Simulation summary

When Ba(N3)2 (space group P21/m) is calculated with PBE+D3, the static dielectric constant ε$_0$ is 7.5. As measured, it has a static permittivity of 7.7.

When rutile ZnF2 (space group P42/mnm) is calculated with GGA-PBE, the static dielectric constant ε$_0$ is 8.6.

We ran HSEsol on delafossite copper aluminum dioxide (space group R-3m) and found that its static dielectric constant ε$_0$ is 8.3. As measured, CuAlO2 (R-3m) has a static permittivity of 9.3 (single crystal, in the basal plane, infrared reflectance and fringe fit).

When BaHo$_2$ZnO$_5$ (barium holmium zinc oxide) (space group Pnma) is calculated with HSE, the static dielectric constant ε$_0$ is 19.7. Measurements on it find a static permittivity of 17.2 (ceramic, at 9.8 GHz).

We ran HSE06+D3 on rock salt strontium monoxide and found that its static dielectric constant ε$_0$ is 15.6. As measured, it has a static permittivity of 13.

When diamond cubic elemental silicon (space group Fd-3m) is calculated with r²SCAN, the static dielectric constant ε$_0$ is 11.5. Measurements on it find a static permittivity of 11.7 (300 K).

We ran revPBE on scheelite SrWO4 (space group I41/a) and found that its static dielectric constant ε$_0$ is 10.4. In the lab, SrWO4 (I41/a) shows a static permittivity of 8.1 (scheelite, ceramic, microwave frequency).

We ran r2SCAN+rVV10 on ZrO2 (space group P42/nmc) and found that its static dielectric constant ε$_0$ is 48.2. In the lab, it shows a static permittivity of 26 (tetragonal, ceramic, 298 K, at 100 kHz).

When rhombohedral praseodymium orthoaluminate is calculated with revPBE+D3, the static dielectric constant ε$_0$ is 23.9. Experiment gives it a static permittivity of 25 (approximate).

When ilmenite nickel titanium trioxide (space group R-3) is calculated with r2SCAN+D4, with HSE06's ε∞, the static dielectric constant ε$_0$ is 18.8. Experimentally, NiTiO3 (R-3) has a static permittivity of 18 (ceramic).

We ran r2SCAN0 on zinc-blende AlP (space group F-43m) and found that its static dielectric constant ε$_0$ is 8.9. In experiments on it, the static permittivity is 9.8 (zincblende).

We ran PBE+D3 on neodymium aluminum oxide perovskite (space group R-3c) and found that its static dielectric constant ε$_0$ is 24.5. Measurements on NdAlO3 (R-3c) find a static permittivity of 22.3 (perovskite, at microwave frequency).

When neodymium dititanate (Nd$_2$Ti$_2$O$_7$) (space group P2$_1$) is calculated with BLYP, the static dielectric constant ε$_0$ is 41.1. In experiments on Nd2Ti2O7 (P21), the static permittivity is 36.5 (ceramic, at 9.1 GHz).

We ran r2SCAN+rVV10 on Sr2InNbO6 (space group P21/c) and found that its static dielectric constant ε$_0$ is 23.6. As measured, Sr2InNbO6 (phase not stated) has a static permittivity of 26 (ceramic, microwave frequency).

We ran r2SCAN+D4 on cubic perovskite barium lithium fluoride and found that its static dielectric constant ε$_0$ is 12.7. In the lab, it shows a static permittivity of 11.71 (cubic).

We ran r²SCAN on scheelite-type barium tungsten oxide (space group I4$_1$/a) and found that its static dielectric constant ε$_0$ is 8.7. In the lab, it shows a static permittivity of 8.2 (ceramic, microwave frequency, sintered).